Computed values

1. GaNaK$_2$P$_2$ (Ibam, No. 72), +3% uniaxial strain along [010]: PBE theoretical bandgap 1.2 eV
2. In2PSb (P-4m2): PBEsol (remark: without LO-TO splitting) highest optical phonon frequency at Γ 275 1/cm
3. SiSSe (P3m1, No. 156): HSE06 theoretical bandgap 1.4 eV
4. BiPbCu$_2$Ca$_4$ (R$\bar{3}$m, No. 166): PBE density ρ 5.459 g/cm^3, ⟨d$_{NN}$⟩ 3.160 Å, unit-cell parameter a 5.303 Å, unit-cell parameter c 26.36 Å, average of the 14 shortest interatomic distances from the Cu site 3.485 Å
5. 2H-SiC (P6$_3$mc, No. 186), started as wurtzite: HSEsol theoretical bandgap 3.1 eV; vs lab value: band gap = 3.3 eV (2H, 298 K, indirect, approximate)
6. Ga$_5$P$_2$Bi$_3$ (Imm2, No. 44), -1.5% biaxial strain in the (100) plane: PET-OMAD-S (machine-learned potential) volume per atom 26 Å³/atom
7. B$_2$PAs (Pm, No. 6): HSE06@PBE theoretical minimum vertical band gap 1.964 eV
8. AgSbO$_3$ (R$\bar{3}$, No. 148), on the lattice of NaSbO3: LAK (remark: doubtful) directional harmonic mean hole mass ⟨1/m$_h$*⟩⁻¹ 2.360 m_0
9. CsGeI2Br (P4/mmm): r2SCAN volume per atom 40 Å³/atom
10. Hf2TiSnS8, sheet, +3.2% biaxial strain in its plane: PBEsol electron affinity χ 5.8 eV
11. InCuAg (P3m1, No. 156): MACE-MPA-0 (machine-learned potential) lowest q = 0 optical phonon frequency ν$_{opt}$ (minus sign if imaginary) 61.28 1/cm
12. α-quartz GeO$_2$: PBEsol theoretical minimum vertical band gap 3.420 eV; vs lab value: band gap = 6.6 eV (hexagonal, quartz type)
13. CuAu I, +0.5% biaxial strain in the (001) plane: PBE+SOC (remark: doubtful) average electron speed at the Fermi level 9.133 10⁵ m/s
14. WMo3S8 (Cm), +0.5% uniaxial strain along [001]: PBE+D3(BJ) lowest q = 0 optical phonon frequency ν$_{opt}$ (minus sign if imaginary) 35.13 1/cm, relative permittivity ε$_r$ (electronic contribution, averaged over directions) 12.78, directionally averaged long-wavelength refractive index 3.575
15. In$_2$RuLi (Fm$\bar{3}$m, No. 225): SevenNet-l3i5 (machine-learned potential) enthalpy of formation -0.2 eV atom⁻¹
16. SnCu$_4$Mg (F$\bar{4}$3m, No. 216), +2% uniaxial strain along [110]: LDA DOS within ~0.2 eV of E$_F$ 0.153 states/eV per atom
17. ordered Si$_{0.5}$Sn$_{0.25}$Ge$_{0.25}$ (P$\bar{4}$m2, No. 115): PBEsol (remark: doubtful: the gap is so narrow that the bands may be crossed or inverted) theoretical bandgap 0.1 eV
18. InGaSe3, sheet, +2% uniaxial strain in its plane, at right angles to a shortest lattice vector: PBE (remark: doubtful) electron affinity χ 5.9 eV
19. YNaGe$_2$O$_6$ (P4/mmm, No. 123): PBEsol density ρ 5.646 g/cm^3, ⟨d$_{NN}$⟩ 2.004 Å, unit-cell parameter a 3.716 Å, unit-cell parameter c 7.521 Å, average of the 6 shortest interatomic distances from the Ge site 1.877 Å
20. Cu2SSe (P3m1), -0.75% biaxial strain in the (0001) plane: BLYP volume per atom 20 Å³/atom
21. Ga2AlN3 (Cm): PBEsol+D3 theoretical minimum vertical band gap 2.478 eV; vs lab value: Ga2AlN3 (alloy, P63mc): band gap = 4.09 eV (film, photoluminescence peak)
22. GaBNAs (P-6m2): LDA volume per atom 17 Å³/atom
23. Al$_2$Y$_2$GeSi (Amm2, No. 38), at 8 GPa: PBEsol longest center-to-vertex distance in the Ge coordination polyhedron 2.958 Å, relative volume variation -7.197 %
24. PbVTiS$_6$, two-dimensional (2D) nanosheet, on the lattice of TiVSnS6: revPBE (remark: doubtful) E$_{vac}$ − E$_F$ 5.6 eV
25. tetradymite-type Sb$_2$SeTe$_2$, +1.6% biaxial strain in the (0001) plane: PET-OMAD-S+D3(BJ) (machine-learned potential) volume per atom 28 Å³/atom; vs lab value: unstrained Sb2SeTe2 (R-3m): volume = 30.32 Å³/atom (302 K, diffraction)
26. InGa2P3 (Cm), +2.25% uniaxial strain along [100], other dimensions held: r2SCAN (remark: doubtful: the result may have an error that comes from the set-up or the analysis) average electron effective mass 0.18 m_0
27. RuWN (P4/nmm, No. 129): r2SCAN volume per atom 12 Å³/atom
28. otavite (CdCO3) (R-3c), +3% biaxial strain in the (0001) plane: HSE06@PBE theoretical bandgap 4.4 eV
29. Sn3V2O8, sheet, +1.2% biaxial strain in its plane: PET-OMat-S (machine-learned potential) strain energy per atom 0.747 meV/atom, average in-plane stress σ$_{2D}$ (+ tensile, − compressive) 0.354 N/m
30. AgMgP (P$\bar{6}$2m, No. 189): LDA (remark: without LO-TO splitting) highest optical phonon frequency at Γ 316 1/cm
31. V$_2$TiTaO$_8$ (Cm, No. 8), -2% biaxial strain in the (001) plane: PBEsol0 maximum atom-resolved spin moment 1.366 μB
32. CuLaSrO$_4$ (Cmmm, No. 65): PBEsol volume per atom 13 Å³/atom